Calculated properties

We ran PBE on orthorhombic Pd<sub>2</sub>Ni<sub>5</sub> in Immm, no. 71 (cell parameters taken from Fe<sub>2</sub>Ni<sub>5</sub>) and found that its density of states within about 0.2 eV of the Fermi level is 1.502 states/eV per atom, its spin polarisation near the Fermi level is -75.48 % and its largest spin moment on one atom is 0.731 μB. When orthorhombic TlCl is calculated with LDA, the shear modulus (Hill average) is 9.12 GPa, the Young's modulus (Hill average) is 24.77 GPa, the energy relative to the rocksalt structure is -17.58 meV/atom, the Poisson's ratio (Hill average) is 0.358 and the longitudinal speed of sound in a polycrystal is 2.386 km/s. When TlCl (CsCl type, Pm-3m) is measured, the shear modulus is 9.43 GPa (298 K, Hill average from single-crystal constants, ultrasonic pulse), the Poisson's ratio is 0.33 (300 K, Hill average from single-crystal constants, ultrasonic pulse) and the longitudinal speed of sound is 2.276 km/s (300 K, Hill average from single-crystal constants, ultrasonic pulse). When TlCl (Pm-3m) is measured, the Young's modulus is 24 GPa. We ran r2SCAN on fcc Pd and found that its volume is 15 Å³/atom. In the lab, it shows a volume of 14.75 Å³/atom (diffraction). We ran PBE on trigonal ordered Hf<sub>0.5</sub>Ti<sub>0.5</sub>O<sub>2</sub> in P-3m1, no. 164 and found that its hole mass (harmonic mean over directions) is 1.429 m_e. When InVP2Cl2 in Pm (+1% biaxial strain in the (100) plane) is calculated with LDA, the magnetic moment is 0.3 μB/atom. When rhombohedral PbAl<sub>2</sub>TiO<sub>6</sub> in R32, no. 155 is calculated with MACE-MPA-0 (machine-learned potential), the formation energy is -2.5 eV/atom. We ran r2SCAN on hcp Tc in P6<sub>3</sub>/mmc, no. 194 and found that its volume is 14 Å³/atom. In experiments on it, the volume is 14.30 Å³/atom (diffraction). We ran SevenNet-l3i5 (machine-learned potential) on tetragonal In<sub>2</sub>AgCuCl<sub>8</sub> in P-4, no. 81 (remark: doubtful: it relaxed to a cell whose proportions differ from the given one's by over 8%; without LO-TO splitting) and found that its highest zone-center phonon is 297 cm-1. When trigonal ordered LiCl<sub>0.25</sub>I<sub>0.75</sub> in P3m1, no. 156 is calculated with LDA, the lowest optical phonon at the zone centre (negative if imaginary) is 28.14 cm⁻¹. When orthorhombic NbCrN<sub>2</sub> in Pmm2, no. 25 (uniaxially strained by +1.2% along [001]) is calculated with WC, the volume is 9 Å³/atom. When zinc-blende BeSe in F-43m, no. 216 is calculated with r2SCAN, the bulk modulus is 80 GPa. As measured, it has a bulk modulus of 92.2 GPa (zinc blende (B3), powder, 300 K). We ran PW91 on tetragonal In<sub>3</sub>PAs<sub>2</sub> in I-4m2, no. 119 and found that its formation energy is -0.3 eV/atom. When cubic MoN in F-43m, no. 216 is calculated with PBEsol, the density is 7.514 g/cm³, the mean distance to the nearest neighbour is 1.991 Å, the lattice constant a is 4.598 Å and the shortest distance from Mo to another atom is 1.991 Å. Experimentally, MoN (hexagonal) has a density of 9.2 g/cm³ (298 K). When AuCu3-type YIn3 in Pm-3m is calculated with MACE-MPA-0 (machine-learned potential), the bulk modulus is 55 GPa. When a freestanding sheet of PtTaVS<sub>6</sub> is calculated with r2SCAN, the magnetic moment is 0.2 μB/atom. We ran PBE0@PBE on monoclinic ZnSnO<sub>3</sub> in C2/m, no. 12 (at 1.5 GPa) and found that its computed band gap is 3.1 eV. Measurements on ZnSnO3 (R-3) at ambient pressure find an optical gap of 3.7 eV (at an unstated temperature, by optical absorption).